{"formula": "TaBiO5", "sg": "C2/c", "xc": "r2SCAN+D3(BJ)", "static dielectric constant": 9.3}
{"formula": "orthorhombic Al1 N3 W1", "sg": "Ama2", "xc": "DFT (PBEsol)", "static dielectric constant": 10.9}
{"formula": "cubic perovskite barium zirconate", "xc": "DFT (r2SCAN)", "static dielectric constant": 54.1, "observed": "static permittivity 40 (cubic perovskite, ceramic, 10 K, dielectric spectroscopy)"}
{"formula": "TlInCd2F4Cl2", "sg": "I4mm", "xc": "DFT (r2SCAN)", "static dielectric constant": 23.1}
{"formula": "gamma-H2CdO2", "xc": "DFT (PBEsol)", "static dielectric constant": 8.8}
{"formula": "monoclinic Cd3 Mg2 S5", "sg": "Cm", "xc": "DFT (r2SCAN)", "static dielectric constant": 7.8}
{"formula": "Mg2CdSe3", "sg": "Cc", "xc": "DFT (r2SCAN)", "static dielectric constant": 7.6}
{"formula": "Cs2Li2TiTe4", "sg": "C222", "xc": "DFT (r2SCAN)", "static dielectric constant": 8.6}
{"formula": "rhombohedral Ga2 Hf1 Mg1 O6", "sg": "R3", "case": "uniaxially strained by +2.4% along [11-20]", "xc": "DFT (PBEsol)", "static dielectric constant": 16.5}
{"formula": "KCN", "sg": "Pmmn", "xc": "DFT (r2SCAN)", "static dielectric constant": 4.4, "observed": "KCN (cubic, Fm-3m): static permittivity 6.2 (at 2 MHz)"}
{"formula": "rhombohedral Bi2 O6 Pb1 Sn1", "sg": "R3", "xc": "DFT (PBEsol)", "static dielectric constant": 41.8}
{"formula": "rhombohedral Be1 K1 P2 Rb3", "sg": "R3m", "xc": "r2SCAN+D3(BJ)-ATM", "static dielectric constant": 7.8}
{"formula": "tetragonal Ag1 Ba4 C2 Li1 O10", "sg": "I-42m", "xc": "DFT (PBEsol)", "static dielectric constant": 16.7}
{"formula": "monoclinic Al1 Ga1 P2", "sg": "Cm", "case": "lattice fixed to that of GaAlAs2", "xc": "DFT (PBEsol)", "remark": "doubtful", "static dielectric constant": 12.8}
{"formula": "Cd2Be2S3Se", "sg": "R3m", "case": "-1% uniaxial strain along [1-100]", "xc": "DFT (PBEsol)", "static dielectric constant": 9.3}
{"formula": "akimotoite (magnesium metasilicate)", "case": "uniaxially strained by +1.5% along [1-100]", "xc": "DFT (r2SCAN)", "static dielectric constant": 9.5, "observed": "unstrained MgSiO3 (enstatite, Pbca): static permittivity 8.23 (natural mineral)"}
{"formula": "triclinic Al2 Au2 S1 Se3", "sg": "P1", "xc": "DFT (r2SCAN)", "static dielectric constant": 12.6}
{"formula": "trigonal Al2 Ba2 Mo1 O9 Sr1", "sg": "P-3m1", "xc": "r2SCAN+D3(BJ)-ATM", "static dielectric constant": 32.7}
{"formula": "thortveitite-type scandium disilicate", "xc": "DFT (PBEsol)", "static dielectric constant": 10.5}
{"formula": "Li2Ba2ZrS5", "sg": "C2/m", "xc": "DFT (PBEsol)", "remark": "doubtful", "static dielectric constant": 33.6}
{"formula": "orthorhombic Ga1 I3 Na2", "sg": "Immm", "xc": "DFT (r2SCAN)", "static dielectric constant": 17.7}
{"formula": "orthorhombic Bi2 Ge1 O5", "sg": "Cmc2_1", "xc": "DFT (r2SCAN)", "static dielectric constant": 32.6}
{"formula": "tetragonal Ba1 N2 Zr1", "sg": "P4/nmm", "case": "under 16 GPa pressure", "xc": "DFT (r2SCAN)", "remark": "doubtful", "static dielectric constant": 22.4}
{"formula": "tetragonal Br2 F4 Ge1 Rb2", "sg": "I4/mmm", "case": "(100) plane strained biaxially by +2.25%", "xc": "DFT (r2SCAN)", "static dielectric constant": 4.8}
{"formula": "MgCa2F6", "sg": "P-31m", "case": "-1.5% uniaxial strain along [0001]", "xc": "DFT (r2SCAN)", "static dielectric constant": 6.8}
{"formula": "monoclinic Ag1 Au2 Rb1 Se2", "sg": "C2/m", "xc": "DFT (PBEsol)", "static dielectric constant": 10.0}
{"formula": "rhombohedral Ca2 Cd1 O6 S1", "sg": "R-3", "xc": "r2SCAN+D3(BJ)-ATM", "static dielectric constant": 15.8}
{"formula": "orthorhombic Ba3 O7 Sn2", "sg": "Cmmm", "xc": "DFT (r2SCAN)", "static dielectric constant": 21.2}
{"formula": "RbSnH2", "sg": "C2", "xc": "DFT (r2SCAN)", "static dielectric constant": 5.7}
{"formula": "aluminum arsenide", "case": "(111) plane strained biaxially by -2%", "xc": "r2SCAN+D4", "static dielectric constant": 9.9, "observed": "unstrained AlAs (zincblende, F-43m): static permittivity 10.1 (298 K)"}
{"formula": "cubic F6 In1 La1", "sg": "Fm-3m", "case": "(001) plane strained biaxially by +2%", "xc": "r2SCAN+D4", "static dielectric constant": 6.1}
{"formula": "Be3HgS3Se", "sg": "P3m1", "xc": "DFT (PBEsol)", "remark": "doubtful", "static dielectric constant": 10.2}